{"compound": "rhombohedral Mn3Co2", "space_group": "R-3m, No. 166", "method": "OFR2", "net magnetization [μ_B/atom]": 0.00}
{"compound": "(112) orthorhombic Ni6GeB2 surface", "space_group": "Immm, No. 71", "system": "no spin", "method": "r2SCAN meta-GGA", "surface formation energy [J/m2]": 2.02}
{"compound": "monoclinic Be4ZrN4", "space_group": "P2/c, No. 13", "method": "HSE06 with spin-orbit coupling where it matters, at 300 K", "hole density-of-states effective mass (HSE06) [m_0]": 1.74}
{"compound": "monoclinic ordered Ga0.75Al0.25N", "space_group": "Pm, No. 6", "method": "G0W0@r²SCAN (with r²SCAN's spin-orbit coupling added)", "calculated G0W0+SOC direct band gap [eV]": 4.11, "calculated minimum direct gap minus fundamental gap from G0W0 with spin-orbit coupling [eV]": 0.00}
{"compound": "(0001) rhombohedral Pb3Bi24ThTe24S4 surface", "space_group": "R3m, No. 160", "method": "r2SCAN meta-GGA", "remark": "on the S side of (0001), with the saddle 0.15 eV below the gas", "dissociative adsorption barrier of gas-phase H2O (r2SCAN) [eV]": 0.00}
{"compound": "HfTi36Si17N18", "space_group": "P-6m2", "method": "GGA-PBEsol", "compression modulus [GPa]": 193}
{"compound": "rhombohedral Ta5Sn2C4", "space_group": "R-3m, No. 166", "method": "r2SCAN meta-GGA", "calculated density [g/cm3]": 13.00, "cohesive energy [eV/atom]": 7.43, "density of states at the Fermi energy [per eV per atom]": 0.349}
{"compound": "rhombohedral RhOs3Te8", "space_group": "R-3, No. 148", "method": "r2SCAN meta-GGA", "net magnetization [μ_B/atom]": 0.00}
{"compound": "trigonal Mg10GeTe12", "space_group": "P3, No. 143", "method": "r2SCAN meta-GGA", "calculated density [g/cm3]": 3.90, "energy relative to the most stable decomposition products [meV/atom]": 32, "cohesive energy [eV/atom]": 2.99}
{"compound": "trigonal ZrV2O4", "space_group": "P3_121, No. 152", "method": "r2SCAN meta-GGA", "compression modulus [GPa]": 181}
{"compound": "(001) monoclinic Ta5Nb2Ge4C4 surface", "space_group": "P2/m, No. 10", "method": "RPBE", "remark": "on (001), next to Ge", "RPBE activation energy for H2O dissociation from the gas phase [eV]": 0.74, "RPBE energy of the H2O dissociation transition state relative to the gas-phase molecule and clean surface [eV]": 0.74, "E_ads(dissociated H2O, adjacent fragments, RPBE) [eV]": -0.10}
{"compound": "rhombohedral YInO2", "space_group": "R-3m, No. 166", "method": "r²SCAN+rVV10", "formation energy [eV/atom]": -2.53}
{"compound": "(010) monoclinic Cs3AsO surface", "space_group": "Cm, No. 8", "method": "r2SCAN meta-GGA", "surface formation energy [J/m2]": 0.29}
{"compound": "triclinic LiGdHg30Se8S24", "space_group": "P1, No. 1", "method": "HSE06 hybrid DFT", "calculated Eg [eV]": 0.76}
{"compound": "Ba6Sr21O26", "space_group": "Fm-3m", "method": "r2SCAN meta-GGA", "formation energy [eV/atom]": -2.83}
{"compound": "Rb2KBiO3", "space_group": "P213", "method": "HSE06 hybrid DFT", "formation energy [eV/atom]": -1.30}
{"compound": "AuTaN2", "space_group": "R-3m", "method": "r2SCAN meta-GGA", "formation energy [eV/atom]": -0.59}
{"compound": "Ti4Co7Si6", "space_group": "Im-3m", "method": "r2SCAN meta-GGA", "calculated density [g/cm3]": 6.25, "energy relative to the most stable decomposition products [meV/atom]": 20, "cohesive energy [eV/atom]": 5.35, "density of states at the Fermi energy [per eV per atom]": 0.59}
{"compound": "orthorhombic Ga2AlN3", "space_group": "Cmc2_1, No. 36", "method": "r²SCAN+rVV10", "calculated density [g/cm3]": 5.25, "energy relative to the most stable decomposition products [meV/atom]": 4, "cohesive energy [eV/atom]": 5.06}
{"compound": "tetragonal MnIr2Pd", "space_group": "P4/nmm, No. 129", "method": "r2SCAN meta-GGA", "formation energy [eV/atom]": -0.24}
{"compound": "Bi2Se3", "space_group": "P21/m", "method": "r²SCAN+rVV10", "V/N [Å^3/atom]": 29.1, "measured": "Bi2Se3 (R-3m): volume = 28.38 Å³/atom (diffraction)"}
{"compound": "orthorhombic MgScInSe4", "space_group": "Imma, No. 74", "method": "r2SCAN meta-GGA", "r2SCAN-calculated ε_inf": 6.95}
{"compound": "BaLaAlHfO6", "space_group": "F-43m", "method": "r2SCAN meta-GGA", "calculated minimum direct energy gap [eV]": 3.96}
{"compound": "orthorhombic Nb2Mo2O11", "space_group": "Imm2, No. 44", "method": "r²SCAN+rVV10", "calculated density [g/cm3]": 4.70, "energy relative to the most stable decomposition products [meV/atom]": 32, "cohesive energy [eV/atom]": 6.24}